DFT results

At the PBE level, cesium hexafluoroniobate(V) (CsNbF$_{6}$) (Fm-3m) shows a ΔH$_{f}$ of -3.19 eV atom⁻¹.

Experimentally, ZnWO4 (sanmartinite, P2/c) has a formation enthalpy of -294.6 kcal/mol (298 K). According to r²SCAN, zinc tungsten oxide (ZnWO$_{4}$) (C2/m) has a ΔH$_{f}$ of -2.11 eV atom⁻¹.

According to r²SCAN, Cu3Ni2SbO6 (C2/m) has a ΔH$_{f}$ of -1.08 eV atom⁻¹.

At the HSE06 level, Li$_{2}$Hf$_{3}$O$_{7}$ (P2$_{1}$/m) shows a ΔH$_{f}$ of -3.13 eV atom⁻¹.

According to r2SCAN+rVV10, hexagonal Rb3Sb (P63/mmc) has a ΔH$_{f}$ of -0.51 eV atom⁻¹.

According to r²SCAN, Sr4As4O5Se5 (C2) has a ΔH$_{f}$ of -1.71 eV atom⁻¹.

According to r²SCAN, TlFe$_{3}$Te$_{3}$ (P6$_{3}$/m) has a ΔH$_{f}$ of -0.10 eV atom⁻¹.

At the r²SCAN level, LiBaNi$_{4}$As$_{3}$ (Cmcm) (treated as non-magnetic) shows a ΔH$_{f}$ of -0.60 eV atom⁻¹.

According to r²SCAN, CdOsF6 (R-3) has a ΔH$_{f}$ of -2.09 eV atom⁻¹.

At the r²SCAN level, Ti$_{2}$NiPt (Fm-3m) shows a ΔH$_{f}$ of -0.60 eV atom⁻¹.

Experimentally, ZrNi5 (F-43m) has a formation enthalpy of -209.9 kJ/mol (powder, calorimetry). According to PBE, AuBe5-type ZrNi$_{5}$ (F-43m) has a ΔH$_{f}$ of -0.33 eV atom⁻¹.

According to r²SCAN, Mn$_{3}$FeBeB$_{3}$ (Pm) has a ΔH$_{f}$ of -0.34 eV atom⁻¹.

According to r2SCAN+rVV10, Ca$_{3}$Al$_{2}$As$_{4}$ (C2/c) has a ΔH$_{f}$ of -1.15 eV atom⁻¹.

According to r²SCAN, Na3POS3 (Cmc21) has a ΔH$_{f}$ of -1.41 eV atom⁻¹.

According to r2SCAN+D4, the silver niobium selenide AgNbSe2 (P6_3/mmc) has a ΔH$_{f}$ of -0.70 eV atom⁻¹.

At the r²SCAN level, LiGdAl4 (F-43m) shows a ΔH$_{f}$ of -0.28 eV atom⁻¹.